Simulation summary

| Compound | Space group | Case | measured | Theory | Remark | Result |
|---|---|---|---|---|---|---|
| In₃PAs₂ | P3m1, trigonal | - | - | PET-OMat-S (machine-learned potential) | - | lowest optical phonon at the zone centre (negative if imaginary) 39.70 cm⁻¹ |
| fluorite titanium(IV) oxide | - | - | TiO2 (phase not stated): band gap = 3.2 eV | PBEsol0 | - | calculated band gap 3.15 eV |
| manganese metagermanate ilmenite | - | (0001) biaxial strain, ε = +1.6% | - | DFT (PBE) | - | net moment 0.00 μB per atom |
| MoAlN | P4/nmm | - | - | PET-MAD-S 1.6 (machine-learned potential) | - | energy of formation -0.26 eV per atom |
| ScSb₃STe₅ | R3m, rhombohedral | - | - | PBE+D3(BJ) | - | energy of formation -0.42 eV per atom |
| PtGe₄ | P4/nbm, tetragonal | - | - | DFT (PBEsol) | - | energy of formation -0.15 eV per atom |
| Ba₂SbNbS₆ | P3̄m1, trigonal | - | - | DFT (PBEsol) | - | energy of formation -1.22 eV per atom |
| TaNbCo₆ | P4/mmm, tetragonal | (001) biaxial strain, ε = -1.6% | - | DFT-LDA | - | density of states within about 0.2 eV of the Fermi level 1.024 states/eV per atom |
| strontium hafnium oxide | Imma, orthorhombic | - | - | WC | - | volume 13.5 Å³ per atom |
| SrLuCuS₃ | Cmcm, orthorhombic | - | volume = 21.15 Å³/atom (298 K, diffraction) | PET-OMAD-S (machine-learned potential) | - | volume 20.4 Å³ per atom |
| CoNi₃Si₄ | R3, rhombohedral | under biaxial strain of +2% in the (0001) plane, other dimensions fixed | - | DFT (PBEsol) | - | calculated band gap 0.00 eV |
| Mg₂NiCd₂Zn | F222, orthorhombic | uniaxial strain ∥ [100]: +1% | - | vdW-DF2 | - | density of states within about 0.4 eV of the Fermi level 0.339 states/eV per atom; energy relative to the unstrained cell 0.311 meV/atom; uniaxial stress, positive in tension 0.569 GPa |
| MgZnO₂ | R3m, rhombohedral | under biaxial strain of -2.25% in the (101̄0) plane, other dimensions fixed | - | PET-OMAD-S (machine-learned potential) | - | energy relative to the unstrained cell 11.43 meV/atom; mean in-plane stress, positive in tension -7.126 GPa |
| SnGeTe₂ | C2/m, monoclinic | C2/m ordered phase | - | HSE06 hybrid DFT | doubtful: the step to a band edge, which was taken from another method's bands, may not hold here | calculated band gap 0.00 eV |
| Mg5Cu2O7 | C2/m | - | - | SevenNet-0 (machine-learned potential) | - | lowest optical phonon at the zone centre (negative if imaginary) 126.2 cm⁻¹ |
| HfNbN2 | P4/mmm | - | - | DFT (PBEsol) | - | density of states within about 0.2 eV of the Fermi level 0.417 states/eV per atom; mean Fermi velocity 8.839 10⁵ m/s |
| SnGeO₄ | Cmmm, orthorhombic | under +1.8% shear between [001] and [010] | - | HSE06@PBE | - | calculated smallest direct gap 2.760 eV |
| Hg₄SnGeSe₈ | C2, monoclinic | uniaxial strain ∥ [010]: +3.6%, transverse dimensions constant | - | DFT (PBE) | - | energy relative to the unstrained cell 3.602 meV/atom; uniaxial stress, positive in tension 1.072 GPa |
| Li₂CuS₂ | I4̄, tetragonal | - | - | vdW-DF2 | - | calculated band gap 0.00 eV |
| Cd₂ZnS₃ | I4̄m2, tetragonal | - | - | PET-MAD-S 1.6 (machine-learned potential) | - | bulk modulus 64 GPa |
| Ge₂Sc₂Te₅ | P3̄m1, trigonal | P3̄m1 site ordering, fraction of unlike pairs = 0% | - | rev-vdW-DF2 | - | density of states within about 0.4 eV of the Fermi level 0.531 states/eV per atom; energy relative to the P-3m1 order with 29% unlike pairs 71.04 meV/atom |
| InScN₂ | R3m, rhombohedral | - | - | DFT (PBEsol) | - | density 5.256 g/cm³; mean distance to the nearest neighbour 2.105 Å; lattice constant a 3.489 Å; lattice constant c 16.88 Å; mean distance from the Sc site to its 4 nearest neighbours 2.099 Å |
| HgZnS₂ | P3m1, trigonal | - | - | DFT (PBEsol) | - | density 6.171 g/cm³; mean distance to the nearest neighbour 2.378 Å; lattice constant a 3.948 Å; lattice constant c 6.579 Å; mean distance from the S site to its 4 nearest neighbours 2.440 Å |
| CaPbHf2O6 | P4mm | - | - | MACE-MPA-0 (machine-learned potential) | without LO-TO splitting | top optical phonon 767 cm⁻¹ |